Compound  Space group  Method  Cell volume per atom [Å³/atom]  experimental value
LiSbS2  C2/c  r2SCAN  21.6  -
Hf2Ti3Ga4  P21/c  r2SCAN  17.2  -
LaIn5  Cmmm  r2SCAN  26.7  -
Fe12As5  R32  r2SCAN  13.0  Fe12As5 (R3): volume = 12.74 Å³/atom (diffraction)